According to r²SCAN, ReMnGe2 (space group P21/m) has an atomic volume of 15.7 Å³/atom.
At the r2SCAN+rVV10 level, Hf4S5 (space group Pmn21) shows an atomic volume of 18.2 Å³/atom.
According to r2SCAN+rVV10, Au2RuSe3 (space group Pm) has an atomic volume of 20.8 Å³/atom.
At the r2SCAN+U level, Al2VO4 (space group C2/m) shows an atomic volume of 9.6 Å³/atom.
According to r²SCAN, NbPt3Si (space group P4/nmm) has an atomic volume of 15.7 Å³/atom.
At the r2SCAN+rVV10 level, WAsO4 (space group P-1) shows an atomic volume of 14.9 Å³/atom.
At the r2SCAN+rVV10 level, Ac3BiTe3 (space group R3c) shows an atomic volume of 36.0 Å³/atom.
According to r2SCAN+rVV10, Cu2SeO6 (space group P-1) has an atomic volume of 12.5 Å³/atom.
At the r²SCAN level, ordered LaErMgIn0.5Al0.5 (space group P4mm) shows an atomic volume of 27.4 Å³/atom.
According to r²SCAN, LiSiBO4 (space group I-4) has an atomic volume of 9.4 Å³/atom. When it is measured, the volume is 9.29 Å³/atom (diffraction).
At the r²SCAN level, ilmenite-type magnesium metastannate (space group R-3) shows an atomic volume of 11.3 Å³/atom.
According to r2SCANh, Ge4Se3S (space group Pmn21) has an atomic volume of 23.2 Å³/atom.